At the r2SCAN meta-GGA level, W2Mo3Si3 in Ibam, No. 72 shows a bulk modulus of 270 GPa.

At the r²SCAN+rVV10 level, C9H14CdN3NaO10 in P-1, No. 2 shows a bulk modulus of 27 GPa.

According to r2SCAN meta-GGA, ZrZnIn in Amm2, No. 38 has a bulk modulus of 98 GPa.

According to r2SCAN meta-GGA, β-antimony dioxide has a bulk modulus of 103 GPa. In the lab, it shows a bulk modulus of 105 GPa (powder, 296 K, synchrotron XRD in a diamond anvil cell).

At the r2SCAN meta-GGA level, Sc6P5Se in C2/m, No. 12 shows a bulk modulus of 101 GPa.

At the r2SCAN meta-GGA level, PtGaS in P21 shows a bulk modulus of 127 GPa.

According to r²SCAN+rVV10, Ba4In6Bi7 in Im-3m, No. 229 has a bulk modulus of 37 GPa.

According to r2SCAN meta-GGA, CoIr5 in Cmmm has a bulk modulus of 337 GPa.

According to r2SCAN meta-GGA, CaIr4P3 in P4/mmm, No. 123 has a bulk modulus of 178 GPa.

At the r2SCAN meta-GGA level, Tb2Rh3Si5 in C2/c, No. 15 shows a bulk modulus of 158 GPa.

According to r2SCAN meta-GGA, La4Ag2O in I4/mmm has a bulk modulus of 62 GPa.

At the r²SCAN+U level, ferrous aluminate in I4_1/amd, No. 141 shows a bulk modulus of 206 GPa. Experiment gives FeAl2O4 (Fd-3m) a bulk modulus of 211 GPa.